Simulation summary

ytterbium dichloride in Pbca, #61 by r2SCAN -> volume per atom 24.8 A^3/atom; vs observed: volume 25.61 Å³/atom (diffraction)
LaSbS₂Br₂ in P2₁/c, #14 by revPBE+D3 -> volume per atom 26.7 A^3/atom; vs observed: volume 28.48 Å³/atom (diffraction)
1T-stannic selenide in P3̄m1, #164 by PBE0 -> calculated band-gap energy 2.10 eV; vs observed: band gap 1.03 eV (n-type)
Cs₃Bi₂I₆Cl₃ in P3̄m1, #164 by r2SCANh -> calculated minimum direct band gap 2.91 eV; vs observed: band gap 2.07 eV